Simulation summary

We ran PBEsol on Al2ScYN4 (R-3m) and found that its B_0 is 214 GPa.
When alpha-titanium (P63/mmc) ((0001) biaxial strain, ε = -1.6%) is calculated with PBEsol, the near-Fermi-level density of states (DOS, window half-width ≈ 0.2 eV) is 1.057 states/eV per atom, the mean carrier speed at the Fermi energy is 2.750 10⁵ m/s, the intraband plasma frequency ω_p (isotropic average) is 3.872 eV, the ab-plane unscreened plasma frequency is 3.764 eV, the unscreened plasma frequency along c is 4.080 eV and the ρ × λ (directional average) is 11.57 10⁻¹⁶ Ω m². When unstrained Ti (P63/mmc) is measured, the plasma energy is 2.52 eV (Drude fit by eye to infrared optical constants).
When InAuPdSb (P3m1) is calculated with WC, the volume is 21 Å^3/atom.
We ran PBEsol on Ni2AgSi (Fm-3m) and found that its theoretical band-gap energy is 0.0 eV.
When NaCl-type lanthanum monotelluride is calculated with PBEsol, the crystal density is 6.780 g/cc, the mean nearest-neighbour distance is 3.196 Å, the lattice parameter a is 6.391 Å and the average of the 6 shortest interatomic distances from the La site is 3.196 Å. As measured, LaTe (Fm-3m) has a density of 6.68 g/cm³ (cubic, theoretical density) and a = 6.41 Å (rock-salt).
We ran r²SCAN on L12 Ir3Zr (Pm-3m) and found that its Θ_D (elastic) is 403.3 K.
When Al2InN3 (P3m1) is calculated with LDA, the volume is 12 Å^3/atom.
We ran LDA on W2Mo (P-3m1) (in the TiW2 lattice) and found that its near-Fermi-level density of states (DOS, window half-width ≈ 0.2 eV) is 0.510 states/eV per atom and its mean carrier speed at the Fermi energy is 7.823 10⁵ m/s.